Simulation summary

According to DFT (r2SCAN), tetragonal ScAuBa2O4 in No. 123 has a volume of 17.7 Å³ per atom.

At the HSE06+D3 level, wurtzite-stannite copper zinc silicon selenide shows a volume of 20.5 Å³ per atom.

According to HSE06+D3, orthorhombic indium(II) sulfide in No. 58 has a volume of 22.7 Å³ per atom. Experiment gives it a volume of 23.29 Å³/atom (diffraction).

According to HSE06+D3, tetragonal Cd5TeS4 in No. 82 has a volume of 26.1 Å³ per atom.